{"compound": "HoB2", "space_group": "P6/mmm, #191", "method": "AM05", "ΔEf [eV per atom]": -0.64}
{"compound": "Heusler Ru2MnSi", "space_group": "Fm-3m, #225", "method": "rVV10", "ΔEf [eV per atom]": -0.39}
{"compound": "Sr2Bi2O5", "space_group": "Pnma", "method": "r²SCAN+D3", "ΔEf [eV per atom]": -2.17}
{"compound": "cubic perovskite SrTiO3", "method": "BEEF-vdW", "ΔEf [eV per atom]": -3.19, "lab value": "formation enthalpy -1684 kJ/mol, or -3.491 eV/atom (cubic)"}
{"compound": "Ba2CuTeO6", "space_group": "C2/m, #12", "method": "optB86b-vdW", "ΔEf [eV per atom]": -1.96}
{"compound": "Cu2MnAl Heusler alloy", "space_group": "Fm-3m, #225", "method": "PBE+D3", "ΔEf [eV per atom]": -0.11}
{"compound": "hexagonal Laves phase ZrAl2", "method": "r²SCAN", "ΔEf [eV per atom]": -0.61, "lab value": "formation enthalpy -147 kJ/mol, or -0.5079 eV/atom (298.15 K, value recommended from a review of earlier thermodynamic measurements)"}
{"compound": "orthorhombic GdScO3", "method": "HSEsol", "ΔEf [eV per atom]": -3.75}
{"compound": "tetragonal Heusler Rh2FeSn", "method": "PBE0", "ΔEf [eV per atom]": -0.68}
{"compound": "PbSiO3", "space_group": "P2/c", "method": "BEEF-vdW, with its ensemble's spread", "ΔEf [eV per atom]": -2.20, "lab value": "formation enthalpy -273.83 kcal/mol (alamosite)"}
{"compound": "cassiterite (SnO2)", "method": "BEEF-vdW, with its ensemble's spread", "ΔEf [eV per atom]": -1.63, "lab value": "formation enthalpy -2.006 eV/atom (tetragonal, 298 K)"}
{"compound": "Na2Ti6O13", "space_group": "C2/m, #12", "method": "HSE06", "ΔEf [eV per atom]": -3.04, "lab value": "formation enthalpy -6320 kJ/mol (powder, 298.15 K, hydrofluoric acid solution calorimetry)"}
{"compound": "rock-salt HfN", "space_group": "Fm-3m", "method": "rev-vdW-DF2", "ΔEf [eV per atom]": -1.89, "lab value": "formation enthalpy -88.2 kcal/mol (B1, 298 K)"}
{"compound": "Sr2SnS3F2", "space_group": "Pnma, #62", "method": "vdW-DF-cx", "ΔEf [eV per atom]": -2.28}
{"compound": "LBO (LiB3O5)", "space_group": "Pna2_1, #33", "method": "MS2", "ΔEf [eV per atom]": -2.47, "lab value": "formation enthalpy -1113.7 kcal/mol for Li2B6O10 (polycrystal, 298 K, solution calorimetry)"}
{"compound": "Cd2SnO4", "space_group": "Pbam", "method": "PBE0", "ΔEf [eV per atom]": -1.36}
{"compound": "skutterudite IrAs3", "method": "PBEsol", "ΔEf [eV per atom]": -0.43}
{"compound": "LiCaAlF6", "space_group": "P-31c", "method": "revPBE", "ΔEf [eV per atom]": -3.45}
{"compound": "In6S7", "space_group": "P2_1/m, #11", "method": "vdW-DF3-opt2", "ΔEf [eV per atom]": -0.58}
{"compound": "RbSc(SeO3)2", "space_group": "P6_3mc, #186", "method": "vdW-DF3-opt2", "ΔEf [eV per atom]": -1.88}
{"compound": "K2CuNbS4", "space_group": "Fddd, #70", "method": "PBE", "ΔEf [eV per atom]": -1.08}
{"compound": "9R-BaRuO3", "space_group": "R-3m, #166", "method": "r²SCAN+rVV10", "ΔEf [eV per atom]": -2.10}
{"compound": "wurtz-stannite AgCd2GaS4", "method": "OFR2", "ΔEf [eV per atom]": -0.63}
{"compound": "SrSn2Se4", "space_group": "Fdd2, #43", "method": "optB86b-vdW", "remark": "it relaxed far from the starting structure", "ΔEf [eV per atom]": -0.85}